Calculated properties

MS2 run on SnCdS₂ (P4/mmm, No. 123) finished: near-Fermi-level density of states (DOS, window half-width ≈ 0.2 eV) = 0.171 states/eV per atom, Fermi velocity averaged over the Fermi surface = 6.625 10⁵ m/s
LDA run on MoIrCoNi (Pmmm, No. 47), at the lattice parameters of NbIrCoNi finished: near-Fermi-level density of states (DOS, window half-width ≈ 0.2 eV) = 1.110 states/eV per atom, Fermi velocity averaged over the Fermi surface = 2.364 10⁵ m/s, maximum local spin moment = 0.000 Bohr magnetons
PBEsol run on Au2CdInSn (P-6m2) finished: near-Fermi-level density of states (DOS, window half-width ≈ 0.2 eV) = 0.352 states/eV per atom
r2SCAN run on rock-salt chromium mononitride (Fm-3m, No. 225) (remark: not the ground state) finished: near-Fermi-level density of states (DOS, window half-width ≈ 0.2 eV) = 0.297 states/eV per atom, Fermi velocity averaged over the Fermi surface = 2.784 10⁵ m/s, spin polarization near EF = 72.93 %, maximum local spin moment = 2.869 Bohr magnetons [measured: ordered moment 2.4 μB (for Cr, in the orthorhombic phase below the Néel point, by neutron diffraction)]
PBEsol run on Mg₄VN₄ (P-43m, No. 215), (001) plane strained biaxially by +2.4%, remaining dimensions unchanged finished: near-Fermi-level density of states (DOS, window half-width ≈ 0.2 eV) = 0.335 states/eV per atom, spin polarization near EF = 99.83 %, maximum local spin moment = 1.012 Bohr magnetons, E_strained − E_unstrained = 13.11 meV atom⁻¹, average in-plane stress (tensile positive) = 7.026 GPa
SCAN run on EuSnN₂ (P3m1, No. 156) (remark: doubtful) finished: near-Fermi-level density of states (DOS, window half-width ≈ 0.2 eV) = 0.943 states/eV per atom, spin polarization near EF = 89.35 %
PBEsol run on HfSiCSn (P3m1, No. 156) finished: near-Fermi-level density of states (DOS, window half-width ≈ 0.2 eV) = 0.569 states/eV per atom, Fermi velocity averaged over the Fermi surface = 2.863 10⁵ m/s
RPBE run on SnZnTe2 (R-3m), at 4 GPa finished: near-Fermi-level density of states (DOS, window half-width ≈ 0.2 eV) = 0.268 states/eV per atom, Fermi velocity averaged over the Fermi surface = 7.060 10⁵ m/s
optB88-vdW run on CaGa₂ (P6₃/mmc, No. 194), (0001) biaxial strain, ε = +2% finished: near-Fermi-level density of states (DOS, window half-width ≈ 0.2 eV) = 0.134 states/eV per atom, E_strained − E_unstrained = 6.188 meV atom⁻¹, average in-plane stress (tensile positive) = 2.218 GPa
LDA run on Ti₃SeS₂ (Cm, No. 8), uniaxial strain ∥ [100]: +0.8% (remark: doubtful) finished: near-Fermi-level density of states (DOS, window half-width ≈ 0.2 eV) = 0.201 states/eV per atom
PBE run on fcc palladium finished: near-Fermi-level density of states (DOS, window half-width ≈ 0.2 eV) = 2.248 states/eV per atom, Fermi velocity averaged over the Fermi surface = 2.744 10⁵ m/s, G_Hill = 42.24 GPa, Young's modulus E in the Hill approximation = 116.9 GPa, C11 = 198.8 GPa, C12 = 153.1 GPa [measured: shear modulus 43 GPa (polycrystal), Young's modulus 121 GPa, C11 227.1 GPa (single crystal, 300 K), C12 177.1 GPa (single crystal, 293 K, ultrasonic)]
r2SCAN run on RuCoPdSi₆ (Imm2, No. 44) finished: near-Fermi-level density of states (DOS, window half-width ≈ 0.2 eV) = 0.182 states/eV per atom